First-principles data

1. fcc Ag, ε_[111] = -0.8%, uniaxial: AM05 atomic volume 16.6 Å^3/atom [expt.: unstrained Ag (Fm-3m): volume = 17.05 Å³/atom (293 K, diffraction)]
2. ZrNi₂Si₂ (space group No. 139), [001] axis strained by +1.5%, remaining dimensions unchanged: PBEsol D(E) averaged from about 0.2 eV below to about 0.2 eV above EF 0.627 states/eV per atom, unscreened plasma energy averaged over polarisation directions 5.093 eV, ab-plane unscreened plasma frequency 4.449 eV, Drude plasma energy ħω_p along the c axis 6.183 eV, orientationally averaged ρλ figure of merit 9.839 10⁻¹⁶ Ω m², ρλ perpendicular to the c-axis 11.83 10⁻¹⁶ Ω m²
3. Hf₂Al (space group No. 189): BLYP atomic volume 21.1 Å^3/atom
4. V2InC (space group P63/mmc): rMS-RPBEl atomic volume 13.3 Å^3/atom
5. Sr₂BiSbO₆ (space group No. 148), under 4 GPa pressure: HSE06 calculated smallest direct gap 4.202 eV
6. CrB-type YSi, ε_[100] = -1.6%, uniaxial: r2SCAN largest Si–ligand distance in the first coordination shell 2.503 Å, mean strain normal to the load axis 0.401 %
7. Mg2Zn2Se3Te (space group Cm): MS0 average electron effective mass 0.45 m_e
8. BaLaCu₂Bi₂ (space group No. 164): SevenNet-0 (machine-learned potential) atomic volume 28.8 Å^3/atom
9. Cd₆TeS₅ (space group No. 8): PET-OMat-S+D3(BJ) (machine-learned potential) enthalpy of formation -0.50 eV atom⁻¹
10. HfRuIr6 (space group P4/mmm): AM05 atomic volume 14.4 Å^3/atom
11. In3PAs2 (space group Cmc21): PBEsol (remark: without LO-TO splitting) highest phonon wavenumber at q = 0 (without LO–TO splitting) 315 cm⁻¹
12. Co₂RhNi₃Mg₆ (space group No. 71): HSEsol D(E) averaged from about 0.4 eV below to about 0.4 eV above EF 0.363 states/eV per atom
13. Al₇P₂As₃Sb₂ (space group No. 160): PBEsol+D3(BJ) (remark: doubtful: the gap is so narrow that the bands may be inverted) mh* (harmonic average over directions) 0.292 m_e
14. Ga₂AlNP₂ (space group No. 119), (001)-plane biaxial strain: -3.6%, cell clamped out of plane: HSE06 calculated band-gap energy 1.41 eV
15. D03 Ta₃W: PET-OMat-S (machine-learned potential) (remark: without LO-TO splitting) highest phonon wavenumber at q = 0 (without LO–TO splitting) 174 cm⁻¹
16. Na₂LiH₃I₂ClBr₃ (space group No. 1): PBEsol average electron effective mass 0.36 m_e
17. CaSrF₂ (space group No. 166): PBEsol Debye temperature from elastic constants 291.9 K
18. Rb2GeClBr3 (space group Immm): HSE06 calculated smallest direct gap 1.835 eV
19. Cu₂HgSnS₃Te (space group No. 8): r2SCAN average bond length from S to its 4 closest atoms 2.428 Å
20. Mg₂C₃ (space group No. 12): r2SCAN atomic volume 10.8 Å^3/atom
21. Pb₂MgSnTe₄ (space group No. 166): r2SCAN enthalpy of formation -0.55 eV atom⁻¹
22. CsRbS₂ (space group No. 44): HSE06 calculated band-gap energy 2.82 eV
23. SrBe2P2 (space group I4/mmm): r2SCAN atomic volume 16.9 Å^3/atom
24. RuGe2 (space group Pnnm): optPBE-vdW enthalpy of formation -0.03 eV atom⁻¹
25. Ti2WNi (space group Fm-3m), +0.5% uniaxial strain along [001]: EAM (force field) elastic strain energy 0.067 meV/atom, σ_uniaxial (tensile > 0) 0.270 GPa
26. Y₂O₂Te (space group No. 139), under 5 GPa pressure: HSE06 calculated smallest direct gap 3.187 eV
27. CdNbNi₂ (space group No. 123), at the lattice parameters of CdNbPt₂: HSE06 calculated band-gap energy 0.00 eV
28. Sc₄Mo₄Sn₃Ge (space group No. 107): HSE06 calculated band-gap energy 0.00 eV
29. Ag2HgSiSTe3 (space group Cm): r2SCAN enthalpy of formation -0.21 eV atom⁻¹
30. Ba₃Sc₂Cu₂O₅Te₂ (space group No. 139): LDA atomic volume 17.5 Å^3/atom
31. Sr2LaFeO6 (space group Fm-3m): HSE06 (remark: not the ground state; doubtful: two programs disagree under PBEsol) lowest optical phonon frequency at Γ (imaginary shown as negative) -158.2 cm⁻¹
32. CsLi₂As (space group No. 59): r2SCAN average electron effective mass 0.27 m_e